Within MACE-MPA-0 (machine-learned potential), orthorhombic ordered In0.25Al0.25Ga0.5Sb (No. 25) is found to have a longitudinal speed of sound in a polycrystal of 3.902 km/s, a transverse speed of sound in a polycrystal of 2.125 km/s and an elastic Debye temperature of 224.0 K.
Within DFT (PBE), AsIn (remark: doubtful) is found to have a longitudinal speed of sound in a polycrystal of 3.846 km/s, a transverse speed of sound in a polycrystal of 2.050 km/s and an elastic Debye temperature of 219.5 K. In experiments on AsIn (F-43m), the longitudinal speed of sound is 4.28 km/s, the transverse speed of sound is 2.35 km/s and the Debye temperature is 249 K (sphalerite, 0 K).
Within DFT (PBE), tetragonal ordered Si0.5Ge2.5N4 (No. 82) is found to have a longitudinal speed of sound in a polycrystal of 7.970 km/s, a transverse speed of sound in a polycrystal of 4.496 km/s and an elastic Debye temperature of 663.5 K.
Ge was studied in DFT (PBEsol), where its longitudinal speed of sound in a polycrystal equals 4.920 km/s, its transverse speed of sound in a polycrystal equals 2.918 km/s and its elastic Debye temperature equals 337.5 K. As measured, Ge (Fd-3m) has a longitudinal speed of sound of 5.18 km/s (293 K), a transverse speed of sound of 3.2 km/s (cubic) and a Debye temperature of 374 K (compiled low-temperature limit).